Q: What does PBE+U give for CsCuFeF6 (C2/c)?
A: The largest atomic spin magnetic moment is 4.390 μB.

Task: estimate the PET-OMAD-S (machine-learned potential) result for Pb4SSeTe2 (C2/m).
Answer: compression modulus 47 GPa

Task: estimate the WC result for tetragonal TiH2 (+1% biaxial strain in the (110) plane, other dimensions held).
Answer: theoretical band gap 0.0 eV
As measured, unstrained TiH2 (phase not stated) has a band gap of 0 eV (a metal, no gap).

Q: What does r²SCAN+rVV10 give for half-Heusler YNiBi (F-43m) (+3% biaxial strain in the (001) plane) (remark: doubtful: the gap is so narrow that the bands may be crossed or inverted)?
A: The theoretical Eg^dir is 0.444 eV.

Task: estimate the LAK result for SnHfGe2 (P-4m2).
Answer: formation energy 0.3 eV atom⁻¹

Task: estimate the DFT-PBEsol result for Rb3TaNb2O9 (Cm) (on the lattice of K3TaNb2O9).
Answer: ⟨dNN⟩ 2.095 Å and mean Rb-site bond distance (CN = 12) 2.827 Å

Task: estimate the DFT-PBEsol result for TiNbSiGe (Pmmm) (+1% uniaxial strain along [001]).
Answer: average volume per atom 16 A^3/atom

Q: What does WC give for InTe (Fm-3m)?
A: The electronic DOS in a window of about ±0.2 eV centered on the Fermi energy is 0.488 states/eV per atom and the mean magnitude of the group velocity on the Fermi surface is 9.608 10⁵ m/s.

Task: estimate the DFT (LDA) result for ScGaN2 (P4/mmm).
Answer: average volume per atom 10 A^3/atom

Q: What does DFT-PBEsol give for a sheet of InGaTe2?
A: The ⟨dNN⟩ is 2.674 Å, the z_max − z_min of the atomic positions is 5.285 Å, the lattice parameter a is 4.154 Å and the mean Te-site bond distance (CN = 3) is 2.751 Å.

Q: What does DFT-PBEsol give for hexagonal CdTe (P6_3mc) (+0.5% uniaxial strain along [1-100]) (remark: without LO-TO splitting)?
A: The ω_max(Γ) is 145 cm-1.
Experiment gives unstrained CdTe (F-43m) a highest zone-centre phonon of 141 cm⁻¹ (Raman scattering).

Q: What does PBE+U give for AgCoVF6 (Cmm2)?
A: The theoretical band gap on the k-point mesh, which may exceed the true gap (0 if below 0.1 eV) is 1.90 eV.

Task: estimate the SevenNet-0 (machine-learned potential) result for Mn3CuZn4 (Im-3m) (-3% biaxial strain in the (111) plane, other dimensions held).
Answer: E_strain 15.23 meV per atom and mean biaxial stress (tension positive) -5.961 GPa

Q: What does PET-MAD-S 1.6 (machine-learned potential) give for CdHgSeTe (P3m1)?
A: The Voigt–Reuss–Hill shear modulus is 11.26 GPa, the Young's modulus (Voigt–Reuss–Hill average) is 30.99 GPa, the second-order elastic constant C11 is 57.40 GPa, the second-order elastic constant C12 is 35.18 GPa, the second-order elastic constant C13 is 28.66 GPa and the second-order elastic constant C33 is 74.45 GPa.

Q: What does PBE+D3(BJ) give for HfZrS4 (P2/m) (-2% biaxial strain in the (100) plane) (remark: doubtful)?
A: The direction-averaged optical dielectric constant is 10.45 and the static refractive index n(0) averaged over directions is 3.232.

Task: estimate the DFT-PBEsol result for MgZnBi4O12 (Pm) (+1.6% biaxial strain in the (001) plane).
Answer: average volume per atom 14 A^3/atom

Task: estimate the PET-OMAD-S (machine-learned potential) result for Li13Sn5 (P-3m1) (-1.6% uniaxial strain along [1-100]).
Answer: E_strain 0.739 meV per atom and stress along the uniaxial loading direction (positive for tension) -0.855 GPa

Q: What does HSE06@PBE give for Bi2TeO6 (R-3)?
A: The theoretical Eg^dir is 4.098 eV.

Task: estimate the vdW-DF-cx result for Ag3Cu3Bi2 (Pmm2) (-1.5% biaxial strain in the (001) plane).
Answer: average volume per atom 18 A^3/atom

Task: estimate the r²SCAN+rVV10 result for Li2BrI (R3m).
Answer: theoretical Eg^dir 4.619 eV

Task: estimate the GFN1-xTB (tight binding) result for SiGe (P-6m2) (-2% uniaxial strain along [11-20]).
Answer: lowest zone-center optical phonon frequency (negative if imaginary) 60.87 cm-1

Task: estimate the DFT-PBEsol result for Mg4SeTe3 (P-4m2).
Answer: second-order elastic constant C13 34.12 GPa, second-order elastic constant C33 46.26 GPa, second-order elastic constant C44 17.26 GPa, Poisson's ratio (Voigt–Reuss–Hill average) 0.357, longitudinal wave speed cL in a polycrystal 3.870 km/s and shear sound speed (polycrystalline) 1.822 km/s

Task: estimate the DFT-PBE result for a 2D sheet of ScSbSTe2 (remark: doubtful).
Answer: VBM depth below vacuum 5.6 eV

Q: What does DFT-r2SCAN give for WZrS2Se2 (Pm) (remark: doubtful: it includes the strain energy of another functional's geometry)?
A: The formation energy is -1.0 eV atom⁻¹.

Q: What does DFT-r2SCAN give for GaAlPSb (Pmm2)?
A: The longitudinal wave speed cL in a polycrystal is 5.418 km/s, the shear sound speed (polycrystalline) is 3.144 km/s and the Debye temperature derived from elastic moduli is 357.6 K.

Task: estimate the DFT-r2SCAN result for Mn3GeO5 (P-42_1m).
Answer: magnetization M 0.0 μB per atom

Q: What does GLLB-SC give for W3MoSe8 (Pmm2)?
A: The orientationally averaged effective hole mass (harmonic average) is 0.967 m0.

Q: What does revPBE give for bcc Fe?
A: The second-order elastic constant C12 is 133.9 GPa, the second-order elastic constant C44 is 81.81 GPa, the largest atomic spin magnetic moment is 2.256 μB, the Poisson's ratio (Voigt–Reuss–Hill average) is 0.318, the longitudinal wave speed cL in a polycrystal is 5.807 km/s and the shear sound speed (polycrystalline) is 3.001 km/s.
In the lab, it shows a C12 of 135 GPa (bcc), a C44 of 117.8 GPa (single crystal, 300 K), an ordered moment of 2.18 μB (for Fe, net of 3d and 4s parts, neutron diffraction), a Poisson's ratio of 0.3 (bcc), a longitudinal speed of sound of 6 km/s (polycrystal, Armco iron, commercial purity) and a transverse speed of sound of 3.236 km/s (bcc, polycrystal).

Q: What does DFT (LDA) give for SnPtSe4 (P-3m1) (+1.5% uniaxial strain along [11-20])?
A: The electronic DOS in a window of about ±0.2 eV centered on the Fermi energy is 0.204 states/eV per atom.

Task: estimate the MACE-MPA-0 (machine-learned potential) result for GeSi5N8 (Pm) (-3% biaxial strain in the (001) plane).
Answer: average volume per atom 10 A^3/atom

Task: estimate the DFT-PBEsol result for filled skutterudite LaFe4Sb12 (+0.75% biaxial strain in the (111) plane).
Answer: theoretical band gap 0.0 eV
As measured, unstrained LaFe4Sb12 (Im-3) has a band gap of 0 eV (a metal, no gap).

Task: estimate the PET-OMat-S (machine-learned potential) result for SmLaSb2Te2 (P4mm).
Answer: average volume per atom 30 A^3/atom